First-principles data

In the lab, AgGaO2 (R-3m) shows an optical gap of 2.4 eV (powder, optical onset). With hybrid DFT (HSE06), we obtain for α-AgGaO2 (R-3m, #166) a calculated E_g of 2.03 eV.
Calculations on LaYScGaC (Pmmm, #47) (periodic 3/3 multilayer) with DFT (r2SCAN) yield an atomic volume of 22.9 A^3/atom.
With DFT-PBEsol, we obtain for CeSnO4 (R-3m, #166) (periodic 2/2 multilayer) a compression modulus of 194 GPa.
With mBEEF, we obtain for Ti2Pd2SiGe (Pmc21, #26) (periodic 4/4 multilayer) (remark: doubtful: it includes the strain energy of another functional's geometry) an E_form of -0.86 eV atom⁻¹.
Calculations on ScNi (Pm-3m) with PBEsol+DMFT yield a largest paramagnetic-state d-shell local moment at long times of 0.058 μ_B, a max. instantaneous d moment of 1.006 μ_B and a ratio of the quasiparticle effective mass to the band mass of 1.150.
With DFT-PBEsol, we obtain for Ru2Co2Cu2AlGa (P4mm, #99) (periodic 1/1 multilayer) a D_calc of 9.338 g/cm³, a nearest-neighbor distance averaged over all atoms of 2.478 Å, a unit-cell edge length a of 2.920 Å, a lattice constant c of 11.34 Å, a mean separation ⟨d⟩ between aluminum and its 14 closest neighbors of 2.675 Å and a mean separation ⟨d⟩ between gallium and its 14 closest neighbors of 2.675 Å.
With hybrid DFT (HSE06), we obtain for CsKNbVN4 (Pmm2) (2 + 2 superlattice) a CBM effective mass of 0.37 m_0.
With DFT (r2SCAN), we obtain for Hf3Zr3Ru4Ir2 (Pmma, #51) (periodic 2/2 multilayer) a density of electronic states g(E) within roughly 0.4 eV on either side of the Fermi level of 0.477 states/eV per atom.
With DFT-PBEsol, we obtain for Pt2NiGa (I4/mmm, #139) a unit-cell edge length a of 3.917 Å, a lattice constant c of 7.057 Å, a D_calc of 15.90 g/cm³, a nearest-neighbor distance averaged over all atoms of 2.636 Å and a mean separation ⟨d⟩ between platinum and its 12 closest neighbors of 2.681 Å.
With r2SCAN+D3(BJ), we obtain for PdTeSe (P-3m1) (4 + 4 superlattice) a density of electronic states g(E) within roughly 0.4 eV on either side of the Fermi level of 0.416 states/eV per atom.
With DFT (LDA), we obtain for IrSn2 (Fm-3m) an E_form of -0.31 eV atom⁻¹.
Measurements on TiO2 (I41/amd) find a volume of 12.01 Å³/atom (diffraction). With hybrid DFT (HSE06), we obtain for anatase TiO2 (I41/amd) an atomic volume of 11.3 A^3/atom.
Calculations on TiNbAl2 (P4/mmm, #123) (periodic 2/2 multilayer) with DFT-PBEsol (remark: doubtful) yield a modulus of rigidity (Hill average) of 67.82 GPa, a Poisson's ratio from the Hill-averaged bulk and shear moduli of 0.287, a longitudinal wave velocity of the polycrystalline aggregate of 6.718 km/s, a transverse elastic wave velocity in the polycrystal of 3.673 km/s and an elastic-constant Debye temperature T_D of 483.1 K.
With DFT-PBEsol, we obtain for NiPtAuZn (P4/mmm, #123) (periodic 1/1 multilayer) an E_form of -0.22 eV atom⁻¹.
Calculations on Zn2Cd2SeTe3 (R3m, #160) (periodic 2/2 multilayer) with DFT (r2SCAN) yield an onset of the high-absorption region (α ≥ 10/μm) of 2.691 eV, a reflectivity at 589 nm of 25.52 %, an optical constant n at 589 nm of 3.030, a k at 589 nm of 0.179, an optical constant n at 193 nm of 1.904 and a k at 193 nm of 2.160.
With MACE-MPA-0 (machine-learned potential), we obtain for CaLaGa4 (F-43m, #216) an atomic volume of 21.3 A^3/atom.